First-principles data

BaCa2Mg (space group C2/m), La substituting for Ba, 1 in 8 by r²SCAN → substitutional energy -0.10 eV
LaPdGa5 (space group P4/mmm), point defect Sr_La, 1/4 substitution by HSE → substitutional energy 1.35 eV
ZrRu2SiGe (space group I4mm) by MACE-MPA-0 (machine-learned potential) → heat of formation -0.59 eV/atom
TiTaCu (100) (space group P4/nmm), 8.0 Å thick film by optB88-vdW → N(E) within ~0.2 eV of E_F 0.981 states/eV per atom
VCr3Rh20 (space group Fmm2) by HSE → atomic volume 13.1 A^3/atom
YSeO3F (space group P2_1/c), point defect P_O (3-fold site), 1/12 substitution by r²SCAN → net spin magnetic moment per cell 1 Bohr magnetons
MoAl5 (space group P6_322), point defect Mn_Mo, 1/6 substitution by HISS → N(E) within ~0.4 eV of E_F 0.161 states/eV per atom
AgAl8 (space group I4/mmm), (101) surface, 10.9 Å film by EAM (force field) → surface energy σ 1.08 J m-2
calcium fluoride (311) (space group Fm-3m), 9.8 Å thick film by HSE → theoretical electronic band gap 7.71 eV; vs observed: bulk CaF2 (Fm-3m): band gap = 12.0 eV
NbMoGe4 (100) (space group C2/m), 12.5 Å thick film by HSE → N(E) within ~0.2 eV of E_F 0.414 states/eV per atom
HfIr2Zn (space group Fm-3m), point defect Li_Zn, 1/8 substitution by HSE → substitutional energy 0.26 eV
rock-salt uranium antimonide, neutral point defect v_U, supercell of 32 atoms by optPBE-vdW (remark: doubtful) → net spin magnetic moment per cell 38.38 Bohr magnetons